First-principles data

Task: estimate the GGA-PBEsol result for a (10-10)-oriented surface of Cu₂ZrSn [P6₃/mmc, No. 194].
Answer: surface formation energy 1.63 J m⁻²

Task: estimate the r²SCAN+rVV10 result for the neutral point defect Va_Se in Ba₇AgGa₅Se₁₅ [P31c, No. 159].
Answer: M_tot(with vacancy) − M_tot(pristine) 0.00 μB

Q: What does r²SCAN give for Sc₄TcGa [P2₁/m, No. 11]?
A: The volume per atom is 20.0 Å3/atom.

Q: What does r²SCAN+rVV10 give for the point defect Agᵢ in Zn₅Te₄Se [P3m1, No. 156]?
A: The partial atomic volume of a single added Ag atom is 16.6 Å3 and the difference in total cell magnetic moment (with minus without one interstitial Ag atom) is 0.00 μB.

Q: What does r²SCAN give for Ag2ZnSiTe3S [Cm]?
A: The ΔEf is -0.27 eV/atom.

Q: What does r²SCAN give for PrTa₃O₉ [P2₁/m, No. 11] (remark: 4f moments left out)?
A: The total magnetic moment per atom is 0.00 μB per atom.

Q: What does r²SCAN+rVV10, harmonic give for AgAl₅O₈ [F-43m, No. 216]?
A: The lowest optical phonon frequency ω_opt(Γ) in r2SCAN (< 0 if imaginary) is 141 cm⁻¹, the r2SCAN maximum zone-center phonon frequency without the nonanalytic correction is 895 cm⁻¹, the lowest r2SCAN vibrational frequency among modes that double the unit cell (negative for an imaginary mode) is 29 cm⁻¹, the largest imaginary phonon frequency (r2SCAN, given as negative, 0 if none) is 0 cm⁻¹, the maximum phonon frequency (r2SCAN) is 895 cm⁻¹ and the average phonon frequency ⟨ω⟩ calculated with r2SCAN is 447 cm⁻¹.

Task: estimate the r²SCAN result for alpha-Ti₃O₅.
Answer: bulk modulus 195 GPa

Q: What does r²SCAN give for a (0 0 1)-oriented surface of Y₄ZrN₅ [I4/m, No. 87] (remark: on (001), with the saddle 0.23 eV below the gas)?
A: The DFT-r2SCAN reaction barrier for NH₃ dissociation starting from the free molecule and clean surface is 0.00 eV.

Task: estimate the r²SCAN+rVV10 result for Cu₂Hg₃S₄ [Pbcn, No. 60].
Answer: volume per atom 21.8 Å3/atom

When NaMgF3 (Pnma) is measured, the shear modulus is 46.7 GPa (single crystal, Brillouin spectroscopy).
Task: estimate the r²SCAN result for NaMgF3 [Pnma].
Answer: G 47 GPa and Young's modulus 117 GPa

Task: estimate the HSE06+D3 result for Ag₂MgGeTe₄ [I-42m, No. 121].
Answer: volume per atom 30.3 Å3/atom

Task: estimate the r²SCAN+U result for Tm₂MnGe₄O₁₂ [Cmme, No. 67].
Answer: ΔEf -2.56 eV/atom

Q: What does r²SCAN give for tetragonal tungsten bronze Ba₃Ta₅O₁₅?
A: The bulk modulus is 188 GPa.

Task: estimate the r²SCAN result for a (10-11)-oriented surface of Pb₃V₂O₈ [R-3m, No. 166] (remark: perhaps lowered by a distortion).
Answer: surface formation energy 0.59 J m⁻²

Q: What does RPBE give for Ti₅Sn₃ [P6₃/mcm, No. 193]?
A: The hydrogen adsorption energy calculated with the RPBE functional is -1.19 eV and the RPBE ΔΔE_ads (H − OH) is 0.79 eV.

Task: estimate the r²SCAN result for RuTa₁₁N₁₂ [R32, No. 155].
Answer: volumetric mass density 14.55 g/cm^3, energy above the convex hull of competing phases 114 meV atom⁻¹, cohesive energy (E_coh) 7.48 eV/atom and Fermi-level density of states 0.10 per eV per atom

Task: estimate the r²SCAN result for a dilute Sr solute in YZrRu₂ [P4/mmm, No. 123].
Answer: solution enthalpy ΔH_sol of strontium 2.03 eV, Sr solution enthalpy at saturation 2.03 eV and lattice volume change per dissolved strontium atom 4.1 Å3

Task: estimate the HSE06, as a correction to r²SCAN+rVV10 result for a (1 0 0)-oriented surface of HoMnO₃ [Pnma, No. 62] (remark: 4f levels left out).
Answer: ionisation energy calculated with HSE06 5.64 eV and EA (HSE06) 3.01 eV

Q: What does r²SCAN+rVV10 give for the neutral point defect Va_Se in Mg₂CdZn₂Se₅ [C2, No. 5]?
A: The M_tot(with vacancy) − M_tot(pristine) is 0.00 μB.

Task: estimate the r²SCAN result for a (1 0 3)-oriented surface of CaMg₈Hg₁₅Cd₈S₃₂ [I-4, No. 82].
Answer: surface formation energy 0.48 J m⁻²

Task: estimate the r²SCAN result for OsGa₃ [P4₂/mnm, No. 136].
Answer: volumetric mass density 9.30 g/cm^3, energy above the convex hull of competing phases -144 meV atom⁻¹ and cohesive energy (E_coh) 4.45 eV/atom

Task: estimate the r²SCAN result for the neutral point defect Va_Pt in Sc₂PtSi [Amm2, No. 38] (Pt-rich).
Answer: ΔEf 3.02 eV

Q: What does r²SCAN give for Mg₃ZnS₄ [P3m1, No. 156]?
A: The ΔEf is -1.47 eV/atom.